DFT results

Compound	Symmetry	Case	measured	Functional	Volume [Å³ per atom]
CdSe	Fm3̄m, No. 225	+3.6% uniaxial strain along [111]	unstrained CdSe (P63mc): volume = 28.05 Å³/atom (diffraction)	DFT-PBEsol	23
Mo₂S₃Se	P2₁/m, No. 11	-	-	PBE+D3(BJ)	18
Cu₃NbSe₂S₂	Cmm2, No. 35	-0.5% biaxial strain in the (001) plane	-	DFT-PBE	22
hexagonal InN	-	+1% biaxial strain in the (0001) plane	unstrained InN (P63mc): volume = 15.39 Å³/atom (diffraction)	DFT-PBEsol	16
Ca₃AsPO₈	R3m, No. 160	-	-	MACE-MPA-0 (machine-learned potential)	13
TaSi₄C₃Ge₂	R3m, No. 160	-	-	optB88-vdW	15
Ga₃PAs₂	P3m1, No. 156	-	-	PBE+D3	22
Fe₆WO₁₂	P1, No. 1	-	-	PBE+U	11
Ti₁₀CuSn₆	P3̄1m, No. 162	-	-	DFT-PBEsol	18
ScNbGa₂Sb₂	Amm2, No. 38	+2.4% biaxial strain in the (001) plane	-	PET-MAD-S 1.6 (machine-learned potential)	20
Cd7S6Se	R3m	-0.5% biaxial strain in the (0001) plane	-	PW91	27
SnSiGe₂	P3m1, No. 156	-1.5% biaxial strain in the (0001) plane	-	GFN1-xTB (tight binding)	25